Computed values

| Formula | Symmetry | Case | Theory | Remark | Result | measured |
|---|---|---|---|---|---|---|
| Co₃Pd₂Ni | No. 74 | - | PBEsol | doubtful: it relaxed to a cell whose proportions differ from the given one's by over 8% | density of states within about 0.4 eV of the Fermi level 1.183 states/eV per atom; spin polarisation near the Fermi level -72.11 %; largest spin moment on one atom 1.853 μB | - |
| Hf₆ZrTiN₂ | No. 123 | P4/mmm order with 67% unlike pairs | PBEsol | - | density of states within about 0.4 eV of the Fermi level 0.849 states/eV per atom; energy relative to the Fm-3m order -4.948 meV/atom | - |
| LaAsSb | P4/nmm | - | PBEsol | - | density of states within about 0.4 eV of the Fermi level 0.681 states/eV per atom | - |
| TaCoGe | No. 93 | - | PBEsol | - | density of states within about 0.4 eV of the Fermi level 0.587 states/eV per atom; energy relative to the F-43m order 431.7 meV/atom | - |
| Si₂CGe | No. 35 | +3% uniaxial strain along [001] | LDA | - | density of states within about 0.4 eV of the Fermi level 0.061 states/eV per atom | - |
| Zr₂Pt₂Te₃Se₅ | No. 6 | +1.6% uniaxial strain along [010] | revTPSS | - | density of states within about 0.4 eV of the Fermi level 0.234 states/eV per atom | - |
| C₆H₁₂AgN₂O₈ | No. 2 | at 4 GPa | LDA | doubtful: the average over energy may be far from the value at the Fermi level itself, and can even change the other way | density of states within about 0.4 eV of the Fermi level 0.097 states/eV per atom | - |
| La3Pt2O7 | I4/mmm | - | optB88-vdW | - | density of states within about 0.4 eV of the Fermi level 0.136 states/eV per atom | - |
| V₂MnIr₉ | No. 123 | - | PBEsol | not the ground state | density of states within about 0.4 eV of the Fermi level 0.702 states/eV per atom; spin polarisation near the Fermi level 23.90 %; shear modulus (Hill average) 223.5 GPa; Young's modulus (Hill average) 549.7 GPa; elastic constant C11 557.4 GPa; elastic constant C12 232.0 GPa | - |
| Zr₂Ti₂Si₃GeTe₄ | No. 5 | - | OFR2 | - | density of states within about 0.4 eV of the Fermi level 0.247 states/eV per atom | - |
| InGa₆Sb₅As₂ | No. 160 | -1.5% biaxial strain in the (0001) plane | PBEsol | - | density of states within about 0.4 eV of the Fermi level 0.045 states/eV per atom; energy relative to the unstrained cell 5.063 meV/atom; mean in-plane stress, positive in tension -1.917 GPa | - |
| Sr₂NiO₃Cl | No. 129 | - | r²SCAN | - | density of states within about 0.4 eV of the Fermi level 0.261 states/eV per atom; spin polarisation near the Fermi level 53.73 %; shear modulus (Hill average) 43.90 GPa; Young's modulus (Hill average) 107.0 GPa; elastic constant C11 161.7 GPa; elastic constant C12 65.22 GPa | - |
| CoAu₃In₃Sn | No. 25 | spins alternating (010) planes | PBEsol | - | density of states within about 0.4 eV of the Fermi level 0.562 states/eV per atom; largest spin moment on one atom 0.638 μB; energy relative to the ferromagnetic start 3.05 meV per Co atom | - |
| monoclinic Nb₆C₅ | - | - | SG4 | - | density of states within about 0.4 eV of the Fermi level 0.345 states/eV per atom | - |
| V₃C | No. 62 | - | PBEsol | - | density of states within about 0.4 eV of the Fermi level 0.803 states/eV per atom; shear modulus (Hill average) 89.71 GPa; Young's modulus (Hill average) 240.4 GPa; Poisson's ratio (Hill average) 0.340; longitudinal speed of sound in a polycrystal 7.597 km/s; transverse speed of sound in a polycrystal 3.740 km/s | - |
| Cu₂C₃S₃ | No. 2 | at 12 GPa | HSE06 | - | density of states within about 0.4 eV of the Fermi level 0.184 states/eV per atom | - |
| La₅ZnPb₃ | No. 193 | +1.6% biaxial strain in the (0001) plane | r²SCAN | - | density of states within about 0.4 eV of the Fermi level 1.019 states/eV per atom; energy relative to the unstrained cell 5.534 meV/atom; mean in-plane stress, positive in tension 1.659 GPa | - |
| W₆CoPtNi₄ | No. 38 | -4.5% biaxial strain in the (100) plane | vdW-DF-cx | - | density of states within about 0.4 eV of the Fermi level 0.844 states/eV per atom | - |
| Au₂CdGeTe₄ | No. 42 | - | LDA | - | density of states within about 0.4 eV of the Fermi level 0.250 states/eV per atom | - |
| Ag8In3Sn | R3m | on the lattice of Cu8In3Sn | PBEsol | - | density of states within about 0.4 eV of the Fermi level 0.221 states/eV per atom | - |
| YNi3 | R-3m | - | SCAN | - | density of states within about 0.4 eV of the Fermi level 0.813 states/eV per atom; spin polarisation near the Fermi level -28.79 %; largest spin moment on one atom 0.370 μB | ordered moment 0.065 μB (for Ni, neutron diffraction) |
| Ga₄Sb₄P₅As₃ | No. 25 | on the lattice of Ga4Al4P5As3 | WC | - | density of states within about 0.4 eV of the Fermi level 0.414 states/eV per atom | - |
| Hf5Zr3Pt2Cu2 | Cm | at 1.5 GPa | r²SCAN | - | density of states within about 0.4 eV of the Fermi level 0.629 states/eV per atom | - |
| CaCoRuGe₂ | No. 22 | I-4m2 order | PBEsol | - | density of states within about 0.4 eV of the Fermi level 0.582 states/eV per atom | - |
| Ir₂Ni | No. 63 | - | r²SCAN | - | density of states within about 0.4 eV of the Fermi level 1.145 states/eV per atom | - |
| TiHf₂VO₈ | No. 21 | +1% biaxial strain in the (100) plane | OFR2 | - | density of states within about 0.4 eV of the Fermi level 0.177 states/eV per atom; spin polarisation near the Fermi level 96.55 %; largest spin moment on one atom 0.946 μB | - |
| Zr₄Mn₂Ir₄NiPtAl₄ | No. 121 | - | r²SCAN | - | density of states within about 0.4 eV of the Fermi level 0.430 states/eV per atom | - |
| HfNb2MoS8 | Imm2 | - | GAM | - | density of states within about 0.4 eV of the Fermi level 0.637 states/eV per atom | - |
| MoP₂ | No. 205 | - | TPSS | - | density of states within about 0.4 eV of the Fermi level 0.706 states/eV per atom; spin polarisation near the Fermi level 52.76 %; largest spin moment on one atom 1.723 μB | - |
| HfFeRhIn | No. 216 | - | LDA | - | density of states within about 0.4 eV of the Fermi level 0.526 states/eV per atom | - |
| Pd₅P | No. 12 | - | r²SCAN | doubtful: this method may have relaxed the cell to another structure than the given one | density of states within about 0.4 eV of the Fermi level 0.513 states/eV per atom | - |
| TaPt₆Pb | No. 38 | -1% biaxial strain in the (100) plane | PBEsol | - | density of states within about 0.4 eV of the Fermi level 0.524 states/eV per atom; energy relative to the unstrained cell 2.767 meV/atom; mean in-plane stress, positive in tension -2.795 GPa | - |